## GaAlPSb (space group P3m1, #156), (11-20) surface, t_film = 8.2 Å
r2SCAN meta-GGA results
E_vac − E_VBM: 5.28 eV

## ordered Cd0.5Zn0.5Se (space group R3m, #160), (11-20) surface, t_film = 4.1 Å
HSE06@PBE results
E_vac − E_VBM: 6.34 eV

## CaBr2, (001) film, about 11 Å thick, with Sn for the outermost Ca
GGA-PBE results
E_vac − E_VBM: 6.21 eV

## Sn2Ge2SSe3 (space group Pm, #6), free-standing 2D crystal, thickness of 2 layers
HSE06@PBE results
remark: doubtful
E_vac − E_VBM: 5.02 eV

## TiWO5 (space group Pmn21, #31), (100) surface, t_film = 3.8 Å
DFT-LDA results
E_vac − E_VBM: 7.12 eV

## CuPt-ordered GaAs0.5Sb0.5, (11-20) surface, t_film = 4.2 Å
revPBE results
E_vac − E_VBM: 4.83 eV

## Al3NP2 (space group P3m1, #156), (11-20) surface, t_film = 3.6 Å
PBE+D3(BJ) results
E_vac − E_VBM: 5.88 eV

## ordered GaTe0.5Se0.5 (space group R3m, #160), free-standing 2D crystal, thickness of 3 layers
PBE+D3(BJ) results
remark: doubtful
E_vac − E_VBM: 5.40 eV

## 4H-SiC, (10-10) surface, 10.7 Å thick hydrogen-passivated film
DFT-LDA results
E_vac − E_VBM: 5.15 eV

## GaVC2 (space group P63mc, #186), (11-20) surface, t_film = 6.6 Å
PW91 results
E_vac − E_VBM: 4.61 eV

## Na4SnS4 (space group P-421c, #114), (001) surface, t_film = 10.5 Å
GGA-PBE results
E_vac − E_VBM: 5.88 eV

## RbLaCl4 (space group R-3m, #166), (11-20) surface, t_film = 5.1 Å
GGA-PBE results
E_vac − E_VBM: 7.01 eV

## Na2Se, (110)-oriented film, thickness of about 10 Å, with substitution of the outermost Na by Ag
HSE06@PBE results
E_vac − E_VBM: 6.17 eV

## zircon-type CaCrO4, (110) surface, t_film = 5.2 Å
r²SCAN+rVV10 results
remark: doubtful
E_vac − E_VBM: 7.76 eV

## TiSiO4 (space group Pmn21, #31), (100) surface, t_film = 5.6 Å
GGA-PBE results
remark: doubtful: a label or description may not fit the structure that was computed
E_vac − E_VBM: 7.92 eV

## WS2 (space group P63/mmc, #194), free-standing 2D crystal, thickness of 4 layers
HSE06@PBE results
E_vac − E_VBM: 5.27 eV
measured: WS2 (R3m): ionisation energy = 5.74 eV (film, 1 layer)